compound  symmetry  system  experiment  functional  remark  result
CsCdCuSe2  Cmme  -  -  DFT (PBEsol)  -  frequency of the lowest Γ-point optical mode (negative values denote imaginary frequencies) -42.38 cm^-1; relative permittivity εr (electronic contribution, averaged over directions) 5.765; orientationally averaged refractive index in the long-wavelength limit 2.401
LaRhGa3  I4mm  -  -  HSE06 hybrid DFT  -  cell volume per atom 19.9 A^3/atom
SrLaAuSTe2  Cmcm  -  -  r2SCAN meta-GGA  -  lattice parameter a 4.415 angstrom; unit-cell parameter b 14.66 angstrom; lattice constant c 10.92 angstrom; volumetric mass density 6.683 g cm⁻³; average nearest-neighbor distance 2.807 angstrom; min. Au–1NN distance 2.643 angstrom
TiGaSi  Cmcm  at 12 GPa  -  r2SCAN meta-GGA  -  mean density of states in a window of roughly ±0.2 eV centred on EF 0.440 states/eV per atom
ZrNi2Al  P63/mmc  -  ZrNi2Al (Heusler, Fm-3m): band gap = 0 eV (a metal, no gap)  HSE06 hybrid DFT  -  calculated band gap 0.00 eV
MgScRh4  F-43m  -  -  DFT (PBEsol)  -  cell volume per atom 15.7 A^3/atom
KAgF2  P63/mmc  +1.5% biaxial strain in the (11-20) plane  -  r2SCAN meta-GGA  without LO-TO splitting  top zone-centre optical mode 346 cm^-1
MgCdHgS3  Cm  -  -  PET-MAD-S 1.6+D3(BJ) (machine-learned potential)  -  Hill-averaged shear modulus GH 15.30 GPa; Young's modulus E in the Hill approximation 42.31 GPa; ν (Hill average) 0.382; speed of sound (longitudinal, polycrystalline) 4.032 km/s; transverse sound velocity vt of the polycrystalline aggregate 1.760 km/s; ΘD (elastic) 204.3 K
RuB  Immm  -  -  RPA@r2SCAN  -  heat of formation -0.28 eV atom⁻¹
Ti2HgCl4  C2/m  at 1.5 GPa  -  r2SCAN+D3(BJ)  -  longest Ti bond length in the first coordination shell 2.757 angstrom; dilatation ΔV/V -6.958 %
Ba2RuInO6  Fm-3m  -  -  HSEsol  not the ground state  calculated band gap 2.28 eV
Ti2Pt2GaSb  I-42d  -  -  DFT (PBEsol)  -  heat of formation -0.85 eV atom⁻¹
Ag2GeS3  Cc  +0.5% biaxial strain in the (010) plane  unstrained Ag2GeS3 (Cmc21): smallest direct gap = 2.13 eV (powder, UV-vis diffuse reflectance)  HSE06 hybrid DFT  -  calculated minimum direct band gap 1.549 eV; elastic strain energy 0.226 meV atom⁻¹; mean in-plane normal stress in the tension-positive convention 0.371 GPa
HgBiOS  C2  -  -  B1WC  -  calculated minimum direct band gap 2.666 eV
scheelite-type LaAsO4  -  -  -  DFT (PBEsol)  -  Hill-averaged shear modulus GH 51.77 GPa; Young's modulus E in the Hill approximation 138.0 GPa; C11 212.1 GPa; C12 118.9 GPa; C13 98.04 GPa
La2EuCaMg2  I4/mmm  -  -  r2SCAN meta-GGA  -  mean density of states in a window of roughly ±0.4 eV centred on EF 1.591 states/eV per atom; spin polarization ratio near the Fermi energy 39.03 %; maximum local spin moment 7.084 μ_B
SrZrO3  C2/m  -  -  DFT (PBEsol)  without LO-TO splitting  top zone-centre optical mode 647 cm^-1
Sr2PtCu  R3m  on the lattice of Sr2NiCu  -  HSE06 hybrid DFT  -  calculated band gap 0.00 eV
Sr2CaSnTe2Se2  P2/m  -  -  HSE06 hybrid DFT  -  calculated minimum direct band gap 2.326 eV
MoPd3  P63/mmc  -  -  HSEsol+SOC  -  mean density of states in a window of roughly ±0.2 eV centred on EF 0.650 states/eV per atom
HfZrGe2O8  I-4m2  +3% biaxial strain in the (100) plane, other dimensions held  -  r2SCAN meta-GGA  -  frequency of the lowest Γ-point optical mode (negative values denote imaginary frequencies) 122.5 cm^-1; relative permittivity εr (electronic contribution, averaged over directions) 4.166; orientationally averaged refractive index in the long-wavelength limit 2.041
Hf2MoPt  P4/mmm  -  -  HSE06 hybrid DFT  -  mean density of states in a window of roughly ±0.4 eV centred on EF 0.505 states/eV per atom
4H-Ge  -  +3.6% biaxial strain in the (11-20) plane  -  DFT (PBEsol)  -  calculated band gap 0.00 eV
Rb3TlCl4  I4/mmm  -1.5% biaxial strain in the (100) plane  -  mTASK  -  calculated minimum direct band gap 6.156 eV